Calculated properties

rocksalt lutetium monosulfide (space group Fm-3m, #225), -3% biaxial strain in the (110) plane / GGA-PBEsol / E_strained − E_unstrained 22.06 meV/atom / average in-plane normal stress (+ tensile, − compressive) -6.780 GPa
VCrF6, sheet / HSE06 hybrid DFT (remark: doubtful: the run may have ended in a false, metastable or unconverged electronic or spin state) / workfunction 6.86 eV
SrAgOF (space group P4/nmm, #129), at 8 GPa / GGA-PBE / volume change -8.769 %
Nb2TiRe (space group P2/m, #10), +2.4% biaxial strain in the (001) plane / PET-OMAD-S (machine-learned potential) (remark: without LO-TO splitting) / maximum zone-center phonon frequency (no LO-TO splitting) 247 1/cm
PtNiSi2 (space group Pmn21), -1% biaxial strain in the (001) plane / GGA-PBE / distance from Pt to its farthest first-shell neighbor 2.846 Å / lattice strain Δd/d_0 of the (001) planes 0.995 %
ordered Mg0.5Zn0.5F2 (space group P-42_1m, #113), +1% biaxial strain in the (001) plane / PET-OMat-S (machine-learned potential) / average volume per atom 11.9 Å^3/atom
VZrSSe3 (space group P3m1, #156) / DFT-LDA (remark: doubtful: it includes the strain energy of another functional's geometry) / formation enthalpy -1.10 eV atom⁻¹
ordered K0.5Rb0.5Au (space group Fm-3m, #225) / GGA-PBE / lattice parameter a 8.225 Å / calculated density 6.189 g/cc / mean nearest-neighbour distance 3.562 Å / shortest K–neighbor distance in the first coordination shell 3.562 Å / distance from K to its farthest first-shell neighbor 3.562 Å
trigonal Ge2Bi2Te5 / rev-vdW-DF2 / average volume per atom 31.2 Å^3/atom
Ba3Cd2As4 (space group C2/m, #12), -1.2% uniaxial strain along [010] / PET-MAD-S 1.6+D3(BJ) (machine-learned potential) / average volume per atom 29.1 Å^3/atom [experiment: unstrained Ba3Cd2As4 (C2/m): volume 29.56 Å³/atom (296 K, diffraction)]
PbAl2TiO6 (space group P4/mmm, #123) / DFT-LDA (remark: doubtful: it includes the strain energy of another functional's geometry) / formation enthalpy -2.52 eV atom⁻¹
Ag3Cu3Pb2 (space group Pmm2, #25) / TPSS (remark: doubtful: it includes the strain energy of another functional's geometry) / formation enthalpy 0.20 eV atom⁻¹
TiPtSi2 (space group Pmn2_1, #31), -0.75% biaxial strain in the (001) plane / GGA-PBE / average volume per atom 14.5 Å^3/atom
Li4RuIrO6 (space group C2, #5), +2.4% biaxial strain in the (010) plane, other dimensions held / GGA-PBEsol / magnetization M 0.25 Bohr magnetons per atom
Ti3VO8 (space group P-4m2), -1.6% uniaxial strain along [001] / GGA-PBE / lattice parameter a 3.804 Å / length of lattice vector c 9.477 Å / calculated density 3.905 g/cc / mean nearest-neighbour distance 1.940 Å / shortest Ti–neighbor distance in the first coordination shell 1.943 Å / distance from Ti to its farthest first-shell neighbor 2.013 Å
boron arsenide (space group P6_3mc, #186), on the lattice of BP / MACE-MPA-0+D3(BJ) (machine-learned potential) / K_0 351 GPa [experiment: unstrained BAs (zinc blende, F-43m): bulk modulus 148 GPa]